Benchmark for Dy2CuB8O16 (P21/c)

### Volume
| source | value | notes |
|---|---|---|
| DFT-r2SCAN | 9.79 Å³/atom | calculated |
| r2SCAN+U | 9.79 Å³/atom | calculated |
| lab | 9.87 Å³/atom | diffraction |